Simulation summary

## chromium niobate (I-4m2, #119), under biaxial strain of +0.5% in the (110) plane
SevenNet-l3i5 (machine-learned potential) results
energy difference ΔE with respect to the unstrained lattice: 0.306 meV/atom
average in-plane stress (σxx + σyy)/2 (tensile > 0): 0.797 GPa

## Zr2InS3 (P-3m1), at 1 GPa
PBE results
N(E) within ~0.2 eV of EF: 0.469 states/eV per atom

## Tl4Au6S5 (P31m)
PW91 results
electron effective mass m*: 0.32 mₑ

## wurtzite cadmium sulphide (P63mc, #186), (10-10)-plane biaxial strain: +2%, cell clamped out of plane
vdW-DF-cx results
lowest q = 0 optical phonon frequency ν_opt (minus sign if imaginary): 35.71 cm^-1

## SrPbTi2O6 (I-42m, #121), under biaxial strain of -1% in the (001) plane
PBEsol results
out-of-plane strain normal to (001): 0.845 %

## NiCo2B (Pnma, #62), under biaxial strain of +1.5% in the (001) plane
PBEsol results
d_max from Ni to its first coordination shell: 2.048 Å
out-of-plane strain normal to (001): -1.610 %

## W2MoSe9 (Cmmm, #65)
PET-OMAD-S (machine-learned potential) results
GH: 24.60 GPa
modulus of elasticity (Hill average): 65.06 GPa

## YBiAl2O6 (P-3m1), on the lattice of LaBiAl2O6
r2SCAN results
average nearest-neighbour interatomic distance: 1.974 Å
average nearest-neighbor distance at the 6-coordinate Y site: 2.317 Å

## Hf2ZrTiN4 (Cmmm, #65)
LDA results
N(E) within ~0.2 eV of EF: 0.351 states/eV per atom

## In2GaPSb2 (I-4m2, #119), under uniaxial strain of -2% in the [001] direction
PBEsol results
energy difference ΔE with respect to the unstrained lattice: 1.807 meV/atom
uniaxial stress (tension positive): -0.963 GPa

## WTaS4 (Pm), on the lattice of WReS4
PBE+D3(BJ) results
N(E) within ~0.4 eV of EF: 0.421 states/eV per atom

## AuCuSn2 (P-6m2, #187), (0001)-plane biaxial strain: +1.6%, cell clamped out of plane
PBE results
N(E) within ~0.2 eV of EF: 0.369 states/eV per atom
energy difference ΔE with respect to the unstrained lattice: 5.090 meV/atom
average in-plane stress (σxx + σyy)/2 (tensile > 0): 2.434 GPa

## Mn3Ni3SbP2 (P-6, #174), under biaxial strain of +2.4% in the (0001) plane
LDA results
net spin moment: 0.7 μ_B/atom

## La2CoTiO6 (P4/mmm, #123)
PBEsol results
cell volume per atom: 11 Å³/atom

## MoTi2NbN4 (P2/m, #10)
rev-vdW-DF2 results
theoretical Eg: 0.0 eV

## Al2AsSb (R3m, #160), (10-10)-plane biaxial strain: +2.4%, cell clamped out of plane
LDA results
energy difference ΔE with respect to the unstrained lattice: 13.38 meV/atom
average in-plane stress (σxx + σyy)/2 (tensile > 0): 3.356 GPa

## HfZrSn2S8 (P3m1, #156), under biaxial strain of +1.6% in the (0001) plane
PBE+D3(BJ) results
cell volume per atom: 23 Å³/atom

## nickel thiophosphate (C2/m, #12), under biaxial strain of +1% in the (001) plane
rev-vdW-DF2 results
theoretical lowest direct band-gap energy E_dir: 0.629 eV
experimental value: unstrained NiPS3 (monoclinic, C2/m): band gap 1.6 eV (approximate)

## Hf2Ti2CN3 (Cm)
PBEsol results
N(E) within ~0.2 eV of EF: 0.356 states/eV per atom

## PbSc2SnO6 (R32)
r2SCAN results
theoretical Eg: 1.3 eV

## FeNbO4 (I-4m2)
PBEsol results
remark: not the ground state
net spin moment: 0.8 μ_B/atom

## HfMoNi (Imma), -1.5% biaxial strain in the (001) plane, other dimensions held
PBEsol results
N(E) within ~0.2 eV of EF: 1.012 states/eV per atom
energy difference ΔE with respect to the unstrained lattice: 10.32 meV/atom
average in-plane stress (σxx + σyy)/2 (tensile > 0): -7.329 GPa

## Hf2ZrNbO8 (Pmm2), +0.8% biaxial strain in the (001) plane
PET-OMat-S (machine-learned potential) results
cell volume per atom: 11 Å³/atom

## rock-salt NaBr (Fm-3m), at 1.5 GPa
PBE+D3 results
theoretical lowest direct band-gap energy E_dir: 4.361 eV
experimental value: NaBr (Fm-3m) at ambient pressure: band gap 7.1 eV

## cubic Laves phase NbCr2, (001)-plane biaxial strain: +2.4%, cell clamped out of plane
PBEsol results
N(E) within ~0.2 eV of EF: 1.111 states/eV per atom
energy difference ΔE with respect to the unstrained lattice: 24.16 meV/atom
average in-plane stress (σxx + σyy)/2 (tensile > 0): 11.41 GPa

## MgSiAs2O8 (Amm2), +2% uniaxial strain along [010], other dimensions held
PBEsol results
theoretical Eg: 1.9 eV

## SnSiO4 (F-43m, #216), under 2 GPa pressure
RPBE results
electron effective mass m*: 0.50 mₑ

## Ba2SrTi3O9 (Pm, #6), under biaxial strain of +1.6% in the (001) plane
PET-MAD-S 1.6 (machine-learned potential) results
cell volume per atom: 13 Å³/atom

## GaP (R-3m)
PBE+D3(BJ) results
remark: without LO-TO splitting
maximum zone-center phonon frequency (no LO-TO splitting): 467 cm^-1
experimental value: GaP (F-43m): highest zone-centre phonon 364.8 cm⁻¹ (far-infrared ellipsometry)

## B2 MnPd
BLYP results
remark: not the ground state; doubtful
⟨vF⟩: 5.018 10⁵ m/s

## FeNbS4 (P2/m, #10), under 3 GPa pressure
rev-vdW-DF2 results
cell parameter a: 5.439 Å
b-axis lattice constant: 3.302 Å
unit cell dimension c: 5.478 Å
mass per unit volume: 4.677 g cm⁻³
average nearest-neighbour interatomic distance: 2.316 Å
average nearest-neighbor distance at the 3-coordinate S site: 2.364 Å

## Cd2AsI (P3m1)
PET-OMAD-S+D3(BJ) (machine-learned potential) results
cell volume per atom: 31 Å³/atom